- GaPdLa [P-62m, no. 189]: PET-OMat-S (machine-learned potential) volume 22.2 Å³ per atom
- SnPb2TeO4Br2 [Amm2]: HSE06 hybrid DFT volume 20.5 Å³ per atom
- PbPd2Sc2 [P4/mbm, no. 127]: HSE06 hybrid DFT volume 19.5 Å³ per atom
- Zn2Ni6Pt [C2/m, no. 12]: MACE-MPA-0 (machine-learned potential) volume 12.0 Å³ per atom
- SnY4SiS2 [I-4m2, no. 119]: DFT (PBEsol) volume 23.5 Å³ per atom
- CuAu7Ag2 [Pm, no. 6]: r2SCAN meta-GGA volume 16.9 Å³ per atom
- CrVCaB6 [Imm2, no. 44]: MACE-MPA-0 (machine-learned potential) volume 9.5 Å³ per atom
- AlYO3 [Pmc21, no. 26]: HSE06 hybrid DFT volume 10.9 Å³ per atom [experiment: AlYO3 (P63/mmc): volume 12.34 Å³/atom (diffraction)]
- Co2MnTa [Fm-3m, no. 225]: DFT (PBEsol) volume 12.7 Å³ per atom
- AlWMoTa [I4/mmm, no. 139]: OFR2 volume 16.0 Å³ per atom
- Hg5Zn3Se4Te4 [P1, no. 1]: r2SCAN meta-GGA volume 29.7 Å³ per atom
- LaBaS2F [P4/nmm, no. 129]: PBEsol+D3(BJ) volume 24.5 Å³ per atom
- Mg3SeTe2 [Cc, no. 9]: r2SCAN meta-GGA volume 31.1 Å³ per atom
- Sc3RhIn3Sn2 [P-62m]: PET-OMAD-S (machine-learned potential) volume 21.5 Å³ per atom
- GaV2C [R3m, no. 160]: r2SCAN meta-GGA volume 11.8 Å³ per atom
- Ba3Sc2O6 [I4/mmm]: DFT (PBEsol) volume 16.5 Å³ per atom